Computed values

[DFT-r2SCAN] orthorhombic PdSeS [No. 29], (100) face, thickness t = 5.8 Å (remark: doubtful: it includes the strain energy of another functional's geometry): γ_surf = 0.42 J m⁻²
[DFT-PBE] CoNiBr4 [C2/m]: maximum spin magnetic moment on a single atom = 2.454 μ_B
[DFT-PBEsol] α-LiAlO₂ [No. 166], (11-20) face, thickness t = 9.8 Å: theoretical min. direct gap = 3.535 eV
[PBE+D3(BJ)] Sn2S3Se [P1], Nb substituting for Sn (site 3 of 4), 1 in 8 (remark: doubtful: the moment doesn't fit the electron count, so bands are partly filled on this k-mesh): total spin magnetic moment of the cell = 0.556 μ_B, maximum spin magnetic moment on a single atom = 0.217 μ_B
[PBEsol+U] elpasolite Cs₂KCrF₆: magnetic moment per atom = 0.30 Bohr magnetons per atom
[DFT-PBEsol] AlIn3AsSb3 [R3m]: polycrystalline P-wave velocity = 3.783 km/s, transverse elastic wave velocity in the polycrystal = 2.044 km/s, Debye temperature from elastic wave velocities = 215.2 K
[DFT-r2SCAN] TaNbCN [R3m], W substituting for Nb, 1 in 7 (remark: doubtful: it includes the strain energy of another functional's geometry): substitution energy E_sub = 1.88 eV
[DFT-PBE] rhombohedral In₂GaAlSb₄ [No. 160]: average volume per atom = 33.3 A^3/atom
[rVV10] rhombohedral GeCr₂SiTe₆ [No. 146], two-dimensional structure, 1 monolayer: cleavage energy = 0.37 J m⁻²
[DFT-PBE] zinc-blende SiGe: modulus of rigidity (Hill average) = 55.29 GPa, VRH-averaged elastic modulus E = 133.0 GPa, elastic stiffness c11 = 130.3 GPa, elastic stiffness c12 = 46.73 GPa, elastic stiffness c44 = 66.70 GPa, Poisson's ratio νH in the Hill approximation = 0.203
[DFT-PBEsol] Sn2KAsBr2 [P-6m2], neutral As-on-Br antisite defect, 24-atom host supercell, chemical potentials taken from the elemental phases (remark: doubtful): defect formation energy = 2.37 eV
[DFT-PBE] hexagonal Hf₅Sb₄ [No. 193]: electronic DOS in a window of about ±0.4 eV centered on the Fermi energy = 0.579 states/eV per atom
[MACE-MPA-0+D3(BJ) (machine-learned potential)] orthorhombic Na₃LiC₄ [No. 25]: maximum phonon frequency at Γ (simulation cell) = 1865 1/cm
[DFT-PBE] monoclinic Ga₄AlPAs₄ [No. 8]: cell length a = 6.975 Å, lattice constant b = 4.028 Å, cell parameter along the c axis = 16.59 Å
[DFT-PBE] orthorhombic ScZnInO₄ [No. 74], gallium dopant on a scandium site (GaSc), 1-in-4 replacement: theoretical widest gap in the density of states around EF = 2.055 eV, theoretical energy gap between occupied and unoccupied states = 2.055 eV
[DFT-PBEsol] fluorite CdF2 [Fm-3m], (110) surface, 9.5 Å film: ionization potential (IP) = 7.33 eV [lab value: CdF2 (Fm-3m): ionisation energy 11.7 eV (photoemission threshold, UPS)]
[PET-OMat-S (machine-learned potential)] trigonal PdNiAl₃ [No. 156]: compression modulus = 127 GPa
[HSE06@PBE] bismoclite (BiOCl), two-dimensional structure, 1 monolayer: theoretical electronic band gap = 3.78 eV [lab value: bulk BiOCl (P4/nmm): band gap 3.46 eV (at an unstated temperature)]
[DFT-PBE] trigonal Hf₂CrN₃ [No. 164], (10-10) face, thickness t = 5.5 Å: mean NN distance = 2.014 Å, slab thickness between the outermost nuclei = 4.217 Å, shortest nearest-neighbor distance = 1.843 Å
[AM05] orthorhombic SrAg₂ [No. 74], (110) face, thickness t = 6.2 Å (remark: doubtful: it includes the strain energy of another functional's geometry): γ_surf = 0.91 J m⁻²
[SevenNet-0 (machine-learned potential)] tetragonal Ca₄OF₆ [No. 137]: E_form = -3.72 eV atom⁻¹
[PBE+D3(BJ)] InTe [R3m]: average volume per atom = 35.2 A^3/atom [lab value: InTe (Fm-3m): volume 29.22 Å³/atom (diffraction)]
[DFT-PBE] CoPdNi [I4mm], (100) surface, 3.9 Å film: γ_surf = 1.94 J m⁻²
[DFT-PBEsol] tetragonal Na₂MnCoAs₂ [No. 115] (remark: doubtful): cell length a = 3.881 Å, cell parameter along the c axis = 6.997 Å
[r2SCAN+rVV10] orthorhombic YbSi [No. 63], (001) face, thickness t = 7.7 Å (remark: doubtful: it includes the strain energy of another functional's geometry): γ_surf = 1.17 J m⁻²
[DFT-PBEsol] monoclinic TiMo [No. 11], (001) face, thickness t = 5.1 Å: electronic DOS in a window of about ±0.2 eV centered on the Fermi energy = 1.841 states/eV per atom
[PBE0] triclinic Zn₂Sn₂Sb₃P [No. 1]: theoretical electronic band gap = 1.28 eV
[PET-OMAD-S (machine-learned potential)] CdHg3Te4 [P-43m]: average volume per atom = 34.5 A^3/atom
[DFT-PBEsol] CoCu3 [C2/c], (001) surface, 3.5 Å film: workfunction = 4.84 eV
[DFT-PBEsol] HfMoCN [P3m1], (11-20) surface, 8.9 Å film: γ_surf = 2.93 J m⁻²
[LAK] melilite-type Sr₂MgSi₂O₇: E_form = -3.30 eV atom⁻¹ [lab value: formation enthalpy -921.74 kcal/mol (298 K)]
[HSEsol] trigonal Cd₃SSeTe [No. 156]: theoretical widest gap in the density of states around EF = 0.601 eV, theoretical energy gap between occupied and unoccupied states = 0.601 eV